DFT results

BaMoF<sub>6</sub>, (11-20) thin film, about 11 Å thick, orientation given in the ordered crystal's axes, with bromine in place of the outermost fluorine by mBEEF -> highest spin moment of any atom 1.960 μ_B
monoclinic DyNbO<sub>4</sub> by HSE06 -> highest spin moment of any atom 4.914 μ_B
GdPdBi, (110) thin film, ~12 Å thick, outermost Gd replaced by Y by r²SCAN -> highest spin moment of any atom 7.050 μ_B
Sc2MnTeO8 (space group Cmmm), V substituting for Te, 1 in 4 by r²SCAN -> highest spin moment of any atom 2.599 μ_B
orthorhombic BaMnF<sub>4</sub> (space group Cmc2<sub>1</sub>) by r2SCAN+rVV10 (remark: not the ground state) -> highest spin moment of any atom 4.395 μ_B [observed: ordered moment = 4.8 μB (for Mn, neutron diffraction)]
double perovskite Ba<sub>2</sub>YOsO<sub>6</sub> by r²SCAN (remark: not the ground state) -> highest spin moment of any atom 1.609 μ_B [observed: ordered moment = 1.65 μB (for Os, at 3.5 K, by neutron diffraction, on a powder)]
rhombohedral HgCrF<sub>6</sub> (space group R-3) by r2SCAN+rVV10 -> highest spin moment of any atom 1.718 μ_B
Hf2VSnS8 (space group P2/m) by r2SCAN+D3(BJ) -> highest spin moment of any atom 1.091 μ_B
tetragonal Ni<sub>2</sub>GeO<sub>4</sub> (space group I4<sub>1</sub>/amd) by SOGGA -> highest spin moment of any atom 1.540 μ_B [observed: Ni2GeO4 (spinel, Fd-3m): ordered moment = 2.2 μB (for Ni, neutron diffraction)]
La4Fe3CoSn4N4 (space group I-42m) by HSE06 -> highest spin moment of any atom 2.823 μ_B
tetragonal Cr<sub>2</sub>FeGaN (space group P4/mmm) by HSE06 -> highest spin moment of any atom 2.787 μ_B
ScZrRuCo (space group P4mm), (110) surface, 6.7 Å film by PBEsol (remark: doubtful) -> highest spin moment of any atom 0.000 μ_B